Simulation summary

At the GGA-PBEsol level, HfPd2Ga (Fm-3m) (remark: without LO-TO splitting) shows a top zone-centre optical mode of 152 cm-1.

At the GGA-PBEsol level, alpha′-Ag3In ((001) plane strained biaxially by -1.5%) (remark: doubtful: the k-mesh, or the interpolation on it, may be too coarse) shows a bulk resistivity at room temperature of 5.2 μΩ-cm.

At the GGA-PBEsol level, HfNbN2 (P-6m2) (on the lattice of HfWN2) shows a c-axis electron-phonon resistivity at 300 K of 43.46 μΩ-cm and a λ of 0.388.

At the GGA-PBE level, CdI2-type PdTe2 shows a mean density of states in a window of roughly ±0.2 eV centred on EF of 0.491 states/eV per atom and an average vF of 6.340 10⁵ m/s.

At the GGA-PBEsol level, cubic NiCu2Al (#216) shows a formation energy from the elements of -0.28 eV/atom.

At the revPBE level, cubic ReO3 (Pm-3m) (at 10 GPa) shows an average volume per atom of 13.0 A^3/atom. Measurements on ReO3 (Pm-3m) at ambient pressure find a volume of 13.02 Å³/atom (diffraction).

At the PW91 level, zinc-blende CdTe (F-43m) (+1.2% biaxial strain in the (001) plane) shows a calculated Eg (direct) of 0.613 eV. Measurements on unstrained CdTe (F-43m) find a band gap of 1.45 eV (bulk).

At the GGA-PBEsol level, ZrGeC2 (R3m) shows a polycrystalline shear modulus in the Voigt-Reuss-Hill approximation of 41.84 GPa, a VRH Young's modulus of 114.9 GPa, a single-crystal elastic constant C11 of 261.5 GPa, a single-crystal elastic constant C12 of 86.32 GPa and a single-crystal elastic constant C13 of 87.47 GPa.